Calculations on CdMgPN$_{3}$ in P2$_{1}$, #4 with HSEsol yield a formation energy from the elements of -0.67 eV/atom. Calculations on CuLi$_{3}$S$_{2}$ in Pn$\bar{3}$m, #224 with r²SCAN+rVV10 yield a formation energy from the elements of -1.16 eV/atom. Calculations on ZrPbSiO$_{5}$ in C2/c, #15 with r²SCAN+rVV10 yield a formation energy from the elements of -2.89 eV/atom. With r2SCAN meta-GGA, we obtain for NbTaTi in Pnma, #62 a formation energy from the elements of 0.04 eV/atom. Calculations on Mn$_{3}$O$_{5}$ in Cmcm, #63 with r²SCAN+U yield a formation energy from the elements of -1.90 eV/atom. With r²SCAN+U, we obtain for CoLaO$_{3}$ in C2/c, #15 a formation energy from the elements of -2.55 eV/atom. Measurements on CoLaO3 (R-3c) find a formation enthalpy of -1232 kJ/mol (powder, 298.15 K, acid solution calorimetry). With r2SCAN meta-GGA, we obtain for Al$_{3}$Zr$_{2}$C$_{4}$ in P3m1, #156 a formation energy from the elements of -0.57 eV/atom. Calculations on ZnFeV$_{4}$B$_{4}$ in P4/m, #83 with r2SCAN meta-GGA yield a formation energy from the elements of -0.58 eV/atom. Calculations on Al$_{12}$Ba$_{5}$ in Immm, #71 with r2SCAN meta-GGA yield a formation energy from the elements of -0.24 eV/atom. With r²SCAN+rVV10, we obtain for Co$_{3}$TcP$_{2}$ in Pmc2$_{1}$, #26 a formation energy from the elements of -0.49 eV/atom. Calculations on CrGe2O6 in P42/mnm with r²SCAN+U yield a formation energy from the elements of -1.94 eV/atom. Calculations on Pa$_{2}$Pb$_{2}$Ba$_{3}$O$_{12}$ in P4/mmm, #123 with r2SCAN meta-GGA yield a formation energy from the elements of -2.78 eV/atom.